Computed values

DFT-r2SCAN predicts that Ru4Al3P (Pmmm) has a density of states at the Fermi level of 0.44 per eV per atom. r2SCAN+rVV10 predicts that C24H20Cd2Cl2N12O2 (P-1) has a splitting of the top two valence bands of 0.09 eV. r2SCAN+rVV10 predicts that Ba4As2I (R-3m) has a plasma frequency ω_p of 1.21 eV, a r.m.s. Fermi speed of 3.28 ×10⁵ m/s, a figure of merit ρ_0λ of 114 ×10⁻¹⁶ Ω m², an ω_p,min of 0.26 eV, a largest principal plasma frequency of 1.46 eV and a resistivity scaling figure of merit ρλ for the best axis of 77.8 ×10⁻¹⁶ Ω m². DFT-r2SCAN gives Sc3Ru2Pt (P-3m1) a heat of formation of -0.9 eV/atom. DFT-r2SCAN gives MnFeRu4Ga2 (P4/mmm) a plasma frequency ω_p of 2.82 eV, a r.m.s. Fermi speed of 2.75 ×10⁵ m/s, a figure of merit ρ_0λ of 18.6 ×10⁻¹⁶ Ω m², an ω_p,min of 2.59 eV, a largest principal plasma frequency of 2.93 eV and a resistivity scaling figure of merit ρλ for the best axis of 17.3 ×10⁻¹⁶ Ω m². DFT-r2SCAN gives KPb2OsO6 (P2_1/c) a 5d orbital population per Os atom (occupied states) of 4.9, an occupied Os 5d band centre relative to E_F of -5.84 eV, a 2p orbital population per O atom (occupied states) of 4.8 and an occupied O 2p band centre relative to E_F of -3.74 eV. DFT-r2SCAN gives ZnMn5S8 (F-43m) a calculated VBM-to-CBM gap of the insulating spin channel of 0.84 eV. r2SCAN+rVV10 predicts that C14H9Cu2N5S2 (P-1) has a calculated E_g^dir of 1.28 eV. r2SCAN+rVV10 predicts that Ag2PbPuCl8 (P-1) has a net magnetization of 0.14 T. DFT-HSE06 predicts that Rb2Li2PaS4 (C2/m) has a calculated E_g^dir of 2.16 eV. DFT-r2SCAN gives SrPd3S4 (Pm-3n) an imaginary dielectric function ε_2 (interband only) at 3 eV of 9.2 and an imaginary dielectric function ε_2 (interband only) at 5 eV of 4.7. DFT-r2SCAN gives BaSn(PO4)2 (P-3) a mean atomic volume of 14 A^3/atom. As measured, BaSn(PO4)2 (C2/m) has a volume of 14.13 Å³/atom (293 K, diffraction). r2SCAN+rVV10 predicts that Ba4AsPBr2 (P2/m) has a splitting of the top two valence bands of 0.01 eV. r2SCAN shifted to the HSE06 gap predicts that NaNi2S3 (P-3m1) has a n_∞ of 3.40, an electronic dielectric constant of 11.6, a n(589 nm) of 3.82, a birefringence Δn at long wavelengths of 1.186, an optical anisotropy Δn (589 nm) of 0.661 and a direct absorption onset at α = 1 μm⁻¹ of 1.21 eV. DFT-r2SCAN predicts that LaY2Mg (Immm) has a C11 of 60.4 GPa, a C12 of 28.1 GPa, a C13 of 23.7 GPa, a C22 of 76.4 GPa, a C23 of 9.8 GPa and a C33 of 65.9 GPa. DFT-r2SCAN gives YNi3Be2 (P6/mmm) an average Bader volume of Y of 14.2 Å^3, an average Bader volume of Ni of 17.7 Å^3 and an average Bader volume of Be of 2.9 Å^3. DFT-r2SCAN gives Y4O4S3 (Amm2) a splitting of the top two valence bands of 0.50 eV. DFT-r2SCAN gives MnPd3Cu3 (P6_3/m) a NN Mn–Pd separation of 2.57 Å and a NN Pd–Cu separation of 2.57 Å. r2SCAN shifted to the HSE06 gap gives Cs2Sb2B2O7 (P-3m1) an ordinary refractive index at 589 nm of 1.98 and a refractive index n_c at 589 nm of 1.83. DFT-r2SCAN gives L10 PdZn a Re ε_r at 633 nm wavelength of -6.6 and an imaginary permittivity ε″ at 633 nm of 8.5. r2SCAN+rVV10 predicts that La4SbSe2S (Imma) has a Re ε_r at 633 nm wavelength of 2.9 and an imaginary permittivity ε″ at 633 nm of 2.8. r2SCAN+rVV10 gives C13H13FN2OS (P-1) a heat of formation of -0.2 eV/atom. r2SCAN+rVV10 gives MgCd3Te4 (P-43m) a band-gap shift per unit pressure of 86.2 meV/GPa, a calculated dE_g/d ln V of -3.59 eV, a calculated V(∂E_g^dir/∂V) of -3.59 eV and an inverse volume compressibility of 41.7 GPa. DFT-r2SCAN predicts that Sr13Ca3 (Amm2) has a calculated bandgap of 0.0 eV. DFT-r2SCAN predicts that NiRhIn2 (P4/mmm) has an imaginary dielectric function ε_2 (interband only) at 0.5 eV of 47, an imaginary dielectric function ε_2 (interband only) at 0.75 eV of 16, an imaginary dielectric function ε_2 (interband only) at 1 eV of 11, an imaginary dielectric function ε_2 (interband only) at 1.25 eV of 10, an imaginary dielectric function ε_2 (interband only) at 1.5 eV of 12 and an imaginary dielectric function ε_2 (interband only) at 2 eV of 11. DFT-r2SCAN predicts that MoIr2Al8 (Immm) has a CIE 1976 lightness of 71, a CIELAB red-green coordinate a* of 0.00, a b* value of 0.00 and a colour coordinate C* (CIELAB) of 0.00. DFT-r2SCAN predicts that Sr4IrGa3 (Pmm2) has an electronic density of states N(E_F) with SO coupling of 0.60 per eV per atom. r2SCAN+U predicts that La8CuMn7O24 (Pm-3m) (remark: metallic, and in good metals electrons carry most of the heat) has a B/G of 2.02, a longitudinal sound velocity of 6.77 km/s, a transverse sound velocity of 3.70 km/s, a mean acoustic wave velocity of 4.12 km/s, a Debye temp. of 539 K and a minimum lattice thermal conductivity of 1.5 W/m-K. DFT-r2SCAN gives CaCu2BS4 (I-42m) a reflectivity (450 nm) of 18 %, a reflectivity (550 nm) of 14 %, a reflectivity (633 nm) of 13 % and a reflectivity (650 nm) of 13 %. DFT-r2SCAN predicts that NiCoS4 (P21/c) has a principal EFG component V_zz at the Ni site of -1.48 ×10²¹ V/m², an EFG asymmetry (Ni) of 0.49, a Ni quadrupolar coupling magnitude of 5.79 MHz, a position of the highest-frequency peak in the nickel NQR spectrum of 3.01 MHz, a principal EFG component V_zz at the Co site of -2.30 ×10²¹ V/m² and an EFG asymmetry (Co) of 0.75. DFT-r2SCAN predicts that La3RhIn3Pb2 (P-62m) has a NN Rh–In separation of 2.91 Å, a NN La–Rh separation of 3.02 Å and a NN In–Pb separation of 3.14 Å. DFT-HSE06 predicts that C10H11BrN3O3Re (P-1) has a calculated bandgap of 4.4 eV.